Computed values

formula, system, functional, theoretical E_g^dir [eV], energy difference ΔE with respect to the unstrained lattice [meV atom⁻¹], tension-positive uniaxial stress [GPa], experiment
β-HgS, "+1% [001] uniaxial strain, lateral dimensions fixed", HSE06, 0.384, 1.005, 0.807, "HgS (F-43m): optical gap 0.54 eV (film, absorption edge from transmission and reflection)"